DFT results

MACE-MPA-0 (machine-learned potential) run on MoNb5 (space group Cmmm, No. 65) finished: atomic volume = 17.7 Å3/atom
DFT (PBEsol) run on Al2RhRu3Ti2 (space group I-4m2, No. 119) finished: atomic volume = 13.6 Å3/atom
r2SCAN+SOC run on Al2B4As3Sb3 (space group P3m1, No. 156) finished: atomic volume = 19.0 Å3/atom
DFT (r2SCAN) run on PtPdTe10 (space group P-1, No. 2) finished: atomic volume = 29.5 Å3/atom
MACE-MPA-0 (machine-learned potential) run on Pt3Mo (space group I4/mmm, No. 139) finished: atomic volume = 15.4 Å3/atom
HSE06+D3(BJ) run on W2Se3Te (space group P-6m2, No. 187) finished: atomic volume = 19.9 Å3/atom
hybrid DFT (HSE06) run on Cd2MgAsClI2 (space group Pm, No. 6) finished: atomic volume = 35.5 Å3/atom
SCAN run on Sn2MgBeAs4 (space group I-42m, No. 121) finished: atomic volume = 24.7 Å3/atom
AM05 run on Li2LaBiTe4 (space group P2/m) finished: atomic volume = 29.8 Å3/atom
DFT (PBEsol) run on CsK3AuCl3 (space group Pm-3m) finished: atomic volume = 35.3 Å3/atom
DFT-LDA run on 3R-WS2 (space group R3m), +2.4% uniaxial strain along [11-20] finished: atomic volume = 17.0 Å3/atom; vs lab value: unstrained WS2 (R3m): volume 17.74 Å³/atom (diffraction)
DFT (PBEsol) run on AlIn2N3 (space group P3m1, No. 156), -1% biaxial strain in the (0001) plane finished: atomic volume = 13.6 Å3/atom